Simulation summary

DFT-r2SCAN predicts that Mn6SiGe2 in P-62m has a volume per atom of 14 Å^3/atom.

PET-OMAD-S (machine-learned potential) gives Ag2CdSiS2Te2 in Fmm2 a volume per atom of 26 Å^3/atom.

DFT-PBEsol gives Cu3AsTe4 in I-42m (-2% [100] uniaxial strain) a volume per atom of 26 Å^3/atom.

r2SCAN+rVV10 predicts that Sr2AsCl in R-3m ((0001)-plane biaxial strain: +2%) has a volume per atom of 31 Å^3/atom.

BLYP predicts that Sc3CoPt2 in P4/mmm has a volume per atom of 18 Å^3/atom.

mBEEF gives Mg3Zr4Al in P4/mmm a volume per atom of 21 Å^3/atom.

DFT-r2SCAN predicts that NaO3 in P2_1 has a volume per atom of 13 Å^3/atom. When NaO3 (Imm2) is measured, the volume is 13.33 Å³/atom (diffraction).

DFT (LDA) gives Ga3BNAs3 in Cm a volume per atom of 17 Å^3/atom.

SevenNet-l3i5 (machine-learned potential) gives ordered Mg0.75Hg0.25O in P-6m2 a volume per atom of 13 Å^3/atom.

DFT (LDA) predicts that Mg6SSe5 in C2/m has a volume per atom of 20 Å^3/atom.

DFT-PBEsol predicts that HfSc2B6 in P6/mmm has a volume per atom of 10 Å^3/atom.

HISS predicts that YNbN2 in P6_3/mmc ((0001)-plane biaxial strain: +3%) has a volume per atom of 12 Å^3/atom.

DFT-HSE06 gives Ti2W in I4/mmm (-3% biaxial strain in the (001) plane) a volume per atom of 16 Å^3/atom.

DFT-HSE06 gives Si3Ge2C in Imm2 a volume per atom of 17 Å^3/atom.

LAK predicts that PdAl2 in Fm-3m ((001)-plane biaxial strain: +3.6%) has a volume per atom of 18 Å^3/atom.

r2SCAN+rVV10 gives YGaSi2 in P4/mmm a volume per atom of 18 Å^3/atom.